First-principles data

Formula & Symmetry & Case & Theory & Remark & Result & lab value \\
\hline
bismuth oxide (Bi2O3) & #167 & with the lattice vectors of Tl2O3 & HSE03 & - & calculated minimum direct band gap 3.120 eV & unstrained Bi2O3 (β, tetragonal, P-421c): band gap 2.58 eV \\
cadmium mercury fluoride (Cd2HgF6) & #164 & ε_biax = -3% in the (0001) plane & r2SCAN meta-GGA & - & lattice parameter along the a axis 3.741 Å; lattice parameter c 9.897 Å; calculated density 7.467 g/cm^3; mean distance to the closest neighbouring atom 2.322 Å; shortest Cd nearest-neighbour distance 2.309 Å; longest Cd bond length in the first coordination shell 2.423 Å & - \\
MnSe2O6 & #14 & - & PBE+U & - & magnetic moment 0.3 μ_B/atom & - \\
sodium metasilicate (Na2SiO3) & #36 & ε_biax = +1.2% in the (010) plane & DFT (PBEsol) & - & lattice parameter along the a axis 10.68 Å; b lattice parameter 6.038 Å; lattice parameter c 4.877 Å; calculated density 2.579 g/cm^3; mean distance to the closest neighbouring atom 1.855 Å; shortest Si nearest-neighbour distance 1.614 Å & Na2SiO3 (Cmc21): a = 10.43, b = 6.02, c = 4.81 Å (diffraction, on the paper's own axes); unstrained Na2SiO3 (Cmc21): density 2.61 g/cm³ (298 K) \\
barium manganite (BaMnO3) & #160 & ε_biax = +4.5% in the (0001) plane & PET-OMat-S (machine-learned potential) & - & volume 15 A^3/atom & unstrained BaMnO3 (P63/mmc): volume 13.03 Å³/atom (diffraction) \\
Al4C2Si & R3m & - & PET-MAD-S 1.6 (machine-learned potential) & doubtful: it relaxed to a cell whose proportions differ from the given one's by over 8%; without LO-TO splitting & maximum zone-center phonon frequency (no LO-TO splitting) 825 1/cm & - \\
CsRbSnBr2Cl4 & I-4m2 & - & DFT (PBE) & - & lattice parameter along the a axis 7.665 Å; lattice parameter c 10.66 Å; calculated density 3.387 g/cm^3; mean distance to the closest neighbouring atom 2.812 Å; shortest Cl nearest-neighbour distance 2.485 Å; longest Cl bond length in the first coordination shell 2.485 Å & - \\
ordered Si0.6Ge0.4 & #166 & - & optB88-vdW & - & volume 18 A^3/atom & - \\
YInAlGaO6 & #146 & ε_biax = +1% in the (0001) plane & DFT (PBEsol) & - & calculated minimum direct band gap 2.706 eV & - \\
ruthenium cobalt iridium silicide (Ru2CoIrSi8) & #160 & - & DFT (PBEsol) & - & calculated bandgap energy 0.0 eV & - \\
potassium lead titanium oxide (K2PbTiO4) & #119 & - & MACE-MPA-0 (machine-learned potential) & - & volume 16 A^3/atom & - \\
In4PAs2Sb & Cm & - & PET-OMAD-S (machine-learned potential) & - & lowest q = 0 optical phonon frequency ν_opt (minus sign if imaginary) 36.98 1/cm & - \\